DFT results

Q: What does GW (G₀W₀@r2SCAN) give for Ca2TiO4 in I4/mmm?
A: The theoretical min. direct gap is 4.39 eV, the QP weight at the VBM is 0.74 and the quasiparticle weight at the conduction band minimum is 0.76.

Q: What does r2SCAN+rVV10 give for C18H18N2O in P21?
A: The theoretical min. direct gap is 3.10 eV.

Task: estimate the HSE06 result for KVPS5 in C2/m.
Answer: theoretical min. direct gap 1.49 eV

In experiments on Bi2MoO6 (orthorhombic Aurivillius (gamma), Pca21), the band gap is 2.48 eV (powder, UV-vis diffuse reflectance).
Q: What does r²SCAN give for Bi2MoO6 in Pbca?
A: The theoretical min. direct gap is 0.68 eV and the theoretical energy gap including spin-orbit interaction is 0.53 eV.

Task: estimate the HSE06 result for C12H10ClN3O4 in P-1.
Answer: theoretical min. direct gap 3.05 eV and theoretical energy gap including spin-orbit interaction 3.03 eV

Q: What does r²SCAN give for BaB2Se4 in I4/m?
A: The theoretical min. direct gap is 2.69 eV.

Task: estimate the HSE06 result for K2PaNbO6 in P4mm.
Answer: theoretical min. direct gap 4.37 eV, theoretical energy gap including spin-orbit interaction 4.24 eV and theoretical min. direct gap (incl. SOC) 4.37 eV

Q: What does HSE06 give for YPSe in Pnma?
A: The theoretical min. direct gap is 0.56 eV, the theoretical energy gap including spin-orbit interaction is 0.33 eV and the theoretical min. direct gap (incl. SOC) is 0.55 eV.